DFT results

| formula | space group | system | theory | remark | average volume per atom [Å³/atom] | lab value |
|---|---|---|---|---|---|---|
| RuPt2CuAl2 | P-4m2 | - | PET-MAD-S 1.6 (machine-learned potential) | - | 16.8 | - |
| KMgCuS$_2$ | P2/c, No. 13 | external pressure of 1.5 GPa | GGA-PBEsol | - | 21.6 | - |
| PrMn$_2$Ge$_2$ | I4/mmm, No. 139 | - | GGA-PBEsol | - | 16.7 | - |
| LiCN (lithium cyanide) | Pnma, No. 62 | - | PET-MAD-S 1.6 (machine-learned potential) | doubtful: it relaxed to a cell whose proportions differ from the given one's by over 8% | 17.5 | volume 17.69 Å³/atom (diffraction) |
| YZn3InO6 | R3m | - | SevenNet-l3i5+D3(BJ) (machine-learned potential) | - | 13.6 | - |
| Cu2Ga2SeS3 | C2 | - | PET-OMat-S (machine-learned potential) | - | 19.9 | - |
| Hg5S2Se3 | R3m | - | rev-vdW-DF2 | - | 29.1 | - |
| H$_2$P$_2$ZrO$_6$ | P$\bar{3}$m1, No. 164 | - | r2SCAN+D3(BJ) | - | 12.4 | volume 12.89 Å³/atom (diffraction) |
| ZnInAsSe | R3m, No. 160 | - | r2SCAN-L | - | 26.0 | - |
| ordered AlP$_{0.8}$As$_{0.2}$ | I$\bar{4}$m2, No. 119 | external pressure of 2 GPa | r²SCAN | - | 20.5 | - |
| AgZn$_2$GaS$_4$ | I$\bar{4}$2m, No. 121 | - | HSE | - | 20.8 | - |
| Hf$_3$TaC$_4$ | P4/mmm, No. 123 | - | WC | - | 12.0 | - |
| In3GaPSb3 | Amm2 | - | SCAN+rVV10 | - | 30.5 | - |
| In$_3$N$_2$ | R$\bar{3}$m, No. 166 | - | HSE06+D3(BJ) | - | 14.6 | - |
| Rb3OI | Pm-3m | - | GGA-PBEsol | - | 33.9 | - |
| CuPtSb | F$\bar{4}$3m, No. 216 | - | r²SCAN | - | 18.9 | - |